First-principles data

TaNbW4 (F-43m) | SevenNet-0 (machine-learned potential) (remark: without LO-TO splitting) | highest optical phonon frequency at Γ 223 cm-1
Co3GeSnS2 (R-3m, #166) | PET-OMat-S (machine-learned potential) (remark: without LO-TO splitting) | highest optical phonon frequency at Γ 411 cm-1
MgSc2C2 (P-6m2, #187), under biaxial strain of +1% in the (0001) plane | LDA (remark: doubtful; without LO-TO splitting) | highest optical phonon frequency at Γ 608 cm-1
V2Ag4GaSi (R-3m, #166) | SevenNet-l3i5 (machine-learned potential) (remark: without LO-TO splitting) | highest optical phonon frequency at Γ 190 cm-1
InGaN2 (P-4m2) | PET-OMAD-S (machine-learned potential) (remark: without LO-TO splitting) | highest optical phonon frequency at Γ 607 cm-1
GeSSe (P3m1, #156) | PBE+D3(BJ) (remark: without LO-TO splitting) | highest optical phonon frequency at Γ 351 cm-1
Cs2IBr (P4/mmm, #123) | PBEsol (remark: without LO-TO splitting) | highest optical phonon frequency at Γ 78 cm-1
TaRuCoAl (P4mm, #99) | PET-OMat-S (machine-learned potential) (remark: without LO-TO splitting) | highest optical phonon frequency at Γ 358 cm-1
Mg2CuZnO4 (Amm2) | MACE-MPA-0 (machine-learned potential) (remark: without LO-TO splitting) | highest optical phonon frequency at Γ 551 cm-1
In4AlNP4 (R3m, #160) | PET-OMat-S (machine-learned potential) (remark: without LO-TO splitting) | highest optical phonon frequency at Γ 504 cm-1
SnGeO4 (Cmmm, #65), under biaxial strain of -2% in the (001) plane | CHGNet 0.3.0 (machine-learned potential) (remark: without LO-TO splitting) | highest optical phonon frequency at Γ 734 cm-1
MgSnCSe (R3m), -0.8% uniaxial strain along [11-20] | PBEsol (remark: without LO-TO splitting) | highest optical phonon frequency at Γ 640 cm-1
HgGeNAs (P3m1), on the lattice of HgSiNAs | PBE (remark: without LO-TO splitting) | highest optical phonon frequency at Γ 666 cm-1
Mg2Pd3O8 (P63mc), on the lattice of Mg2Ni3O8 | PET-OMAD-S (machine-learned potential) (remark: without LO-TO splitting) | highest optical phonon frequency at Γ 790 cm-1
LiCuAl2 (P-3m1, #164) | PBEsol (remark: without LO-TO splitting) | highest optical phonon frequency at Γ 423 cm-1
Ba2AgSb (Fm-3m) | PBE (remark: without LO-TO splitting) | highest optical phonon frequency at Γ 87 cm-1
LiCu3In2 (P6_3/mmc, #194) | MACE-MPA-0 (machine-learned potential) (remark: without LO-TO splitting) | highest optical phonon frequency at Γ 264 cm-1
L12 Ni3Ge | AM05 (remark: without LO-TO splitting) | highest optical phonon frequency at Γ 302 cm-1
InAl3O6 (R3, #146) | SevenNet-0 (machine-learned potential) (remark: without LO-TO splitting) | highest optical phonon frequency at Γ 681 cm-1
MoS2, ultrathin sheet, uniaxial Δa/a0 = +3%, with a the shortest lattice vector | GFN1-xTB (tight binding) (remark: without LO-TO splitting) | highest optical phonon frequency at Γ 403 cm-1
TaAs2 (P6222) | PBEsol (remark: without LO-TO splitting) | highest optical phonon frequency at Γ 208 cm-1 [experiment: TaAs2 (monoclinic, C2/m): highest zone-centre phonon = 286.3 cm⁻¹ (single crystal, 10 K, polarized Raman scattering)]
NbAs (I41md), -2% biaxial strain in the (001) plane | PET-OMAD-S (machine-learned potential) (remark: without LO-TO splitting) | highest optical phonon frequency at Γ 284 cm-1 [experiment: unstrained NbAs (non-centrosymmetric body-centred tetragonal (NbAs type), I41md): highest zone-centre phonon = 268.2 cm⁻¹ (single crystal, 300 K, polarized micro-Raman)]
beta-PtO2, (001) biaxial strain, ε∥ = +2.4%, ε⊥ = 0 | r2SCAN (remark: without LO-TO splitting) | highest optical phonon frequency at Γ 658 cm-1 [experiment: unstrained PtO2 (α, P-3m1): highest zone-centre phonon = 560 cm⁻¹ (Eg, highest of Raman-active modes only, Raman scattering)]
Cs2AgGaCl6 (P-3m1, #164), uniaxially strained by +1.6% along [0001] | PBE (remark: without LO-TO splitting) | highest optical phonon frequency at Γ 252 cm-1